Computed values

[LDA] PbLaO₂F (space group P2₁/m): calculated energy gap = 2.6 eV
[TM] CaAu₂P (space group Cm): atomic volume = 21 A^3/atom
[HISS] RhPt (space group I41/amd): DOS within ~0.2 eV of E_F = 1.012 states/eV per atom, mean carrier speed at the Fermi energy = 4.835 10⁵ m/s
[PBEsol] Ba2Y2LiAg3 (space group I4mm): DOS within ~0.4 eV of E_F = 0.866 states/eV per atom, Voigt–Reuss–Hill shear modulus = 16.93 GPa, E_Hill = 43.95 GPa, highest Γ-point phonon frequency of the simulation cell = 296.6 cm⁻¹, excess enthalpy over a mechanical mixture of P4/mmm BaYAg₂ and P4/mmm BaYLi₂ = -14.27 meV per atom, ν_H = 0.298
[GFN1-xTB (tight binding)] α-Sn (space group Fd-3m), +1% biaxial strain in the (110) plane, other dimensions held: E_strain = 2.898 meV per atom, direction-averaged in-plane stress σ_ip (positive for tension) = 1.293 GPa
[HLE16] LaWN₃ (space group Cmcm) (remark: doubtful): conduction-band effective mass = 6.08 m_0
[PET-OMat-S (machine-learned potential)] NaYO₂ (space group I4₁/amd): atomic volume = 14 A^3/atom [experimental value: NaYO2 (C2/c): volume = 13.62 Å³/atom (diffraction)]
[PET-OMat-S (machine-learned potential)] Al₈PAs₆Sb (space group R3m): heat of formation = -0.4 eV/atom